compound	symmetry	system	functional	result	experimental value
ZnPbSSe	P3m1	-	rev-vdW-DF2	atomic volume 28 Å³ per atom	-
ordered Hf₀.₅Zr₀.₅SiO₄	I4̄m2	-1% biaxial strain in the (110) plane	PBE	mh* (harmonic average over directions) 2.286 m_0; ΔE vs. the undeformed cell 2.391 meV per atom; mean biaxial stress (tension positive) -3.281 GPa	-
AlO₄Ta	P4̄m2	-	r2SCAN	computed minimum direct band gap 3.107 eV	-
Al	I41/amd	-	LDA	electronic DOS in a window of about ±0.2 eV centered on the Fermi energy 0.488 states/eV per atom; Fermi-surface average of vF 13.83 10⁵ m/s; unscreened plasma energy averaged over polarisation directions 12.53 eV; ħω_p,ab 12.12 eV; c-axis Drude plasma frequency 13.29 eV; orientationally averaged ρλ figure of merit 4.796 10⁻¹⁶ Ω m²	Al (Fm-3m): plasma energy 15.1 eV (Drude plasma energy), plasma energy 12.3 eV (Drude fit to optical data), plasma energy 14.8 eV, product of resistivity and mean free path 7.6 10⁻¹⁶ Ω m² (single crystal, by Fuchs' model, residual resistivity against thickness)